First-principles data

formula & symmetry & system & measured & method & result \\
\hline
Cd$_2$ZnSeTe$_2$ & P3m1 & ε$_{biax}$ = +1.5% in the (0001) plane & - & HSE06@PBE & theoretical E$_g$ 1.17 eV \\
Ga6PAs5 & P3m1 & - & - & GFN1-xTB (tight binding) & elastic stiffness c44 26.02 GPa; isotropic Poisson ratio (VRH) 0.288; H$_V$ (empirical estimate) 4.321 GPa; polycrystalline longitudinal elastic wave velocity v$_l$ 4.482 km s⁻¹; transverse sound velocity v$_t$ of the polycrystalline aggregate 2.444 km s⁻¹; Θ$_D$ (elastic) 282.1 K \\
zinc-blende GeC & F-43m & - & - & PBE & volume per atom 12.2 Å³ per atom \\
VSiC$_2$ & P6$_3$mc & - & - & PBEsol & mass per unit volume 3.941 g/cm3; mean distance to the closest neighbouring atom 1.900 angstrom; cell parameter a 3.098 angstrom; unit cell dimension c 10.45 angstrom; mean bond length between the V site and its 4 nearest neighbours 1.950 angstrom \\
NaLiMg$_2$F$_6$ (sodium lithium magnesium fluoride) & Amm2 & - & - & r2SCAN & maximum distance from Na to its first-shell neighbors 2.564 angstrom \\
ZnTaSb2 & R3m & - & - & PET-OMAD-S (machine-learned potential) & B$_0$ 44 GPa \\
NiTi$_2$As$_2$O$_{10}$ & P2$_1$/c & - & - & PBE+U & formation enthalpy -2.36 eV/atom \\
luzonite Ga3AlAs4 & P-43m & +2.4% biaxial strain in the (001) plane, other dimensions held & Ga0.75Al0.25As (alloy, F-43m): band gap = 1.81 eV (film, 300 K, direct, reflectivity) & HSE06+D3(BJ)-ATM & theoretical E$_g$ 1.18 eV \\
FePS3 & C2/m & +2.25% biaxial strain in the (001) plane, other dimensions held & unstrained FePS3 (monoclinic layered, C2/m): ordered moment = 4.52 μB (single crystal, for Fe, 2 K, single-crystal neutron diffraction) & LDA & maximum local spin moment 3.524 μB \\
CsAs$_4$F$_{13}$ & I$\bar{4}$ & - & volume = 17.10 Å³/atom (200 K, diffraction) & r2SCAN & volume per atom 16.9 Å³ per atom \\
WSeTe & Pm & +2% biaxial strain in the (001) plane & - & PBE+D3(BJ) & density of electronic states g(E) within roughly 0.4 eV on either side of the Fermi level 0.320 states/eV per atom; strain energy 9.694 meV per atom; average in-plane stress (tensile positive) 3.161 GPa \\
Tl$_2$TaNbO$_6$ (thallium tantalum niobium oxide) & P4/mmm & - & - & MACE-MPA-0+D3(BJ) (machine-learned potential) & B$_0$ 205 GPa \\
Sc2Bi2S3 & R-3m & on the lattice of Sc2Bi2Se3 & - & rev-vdW-DF2 & density of electronic states g(E) within roughly 0.2 eV on either side of the Fermi level 0.842 states/eV per atom \\
BAlNP & R3m & ε$_{biax}$ = +1% in the (0001) plane & - & HSE06@PBE & theoretical E$_g$ 1.68 eV \\
LiNiVO$_4$ (lithium nickel vanadium oxide) & Cmcm & - & - & PBE+U & theoretical E$_g$ 2.86 eV \\
CsCl-type LiAu & Pm-3m & - & - & PBE & mass per unit volume 11.15 g/cm3; mean distance to the closest neighbouring atom 2.701 angstrom; cell parameter a 3.119 angstrom; mean bond length between the Li site and its 8 nearest neighbours 2.701 angstrom \\